r2SCAN meta-GGA gives dizinc titanate (C2/m) an enthalpy of formation of -2.33 eV/atom. When Zn2TiO4 (alloy, Fd-3m) is measured, the formation enthalpy is -1652 kJ/mol (298.15 K, critical compilation of thermochemical measurements). r2SCAN meta-GGA predicts that cadmium germanium nitride (I-42d) has a softest optical mode frequency at q = 0 (negative if unstable) of 118.4 cm-1. vdW-DF2 predicts that PtIr (Pmmn) has a DOS within ~0.2 eV of E_F of 1.153 states/eV per atom, a mean Fermi speed of 3.918 10⁵ m/s, an orientationally averaged unscreened plasma frequency of 6.827 eV and a direction-averaged ρλ of 5.599 10⁻¹⁶ Ω m². PET-OMat-S (machine-learned potential) predicts that BeZnSn2P2As2 (P1) has an enthalpy of formation of -0.20 eV/atom. SG4 predicts that Ba2Y2Zn3Ag5 (P1) (remark: doubtful: it relaxed to a cell whose proportions differ from the given one's by over 8%) has an enthalpy of formation of -0.20 eV/atom. r2SCAN meta-GGA gives SrMg2Zn2 (I4/mmm) a resistivity ρ at 300 K of 10.2 μΩ·cm. PBEsol+SOC predicts that Au2SbCuIn2 (P-4m2) has a DOS within ~0.2 eV of E_F of 0.334 states/eV per atom. rVV10 predicts that ScClIBr (C2) has a B_0 of 14 GPa.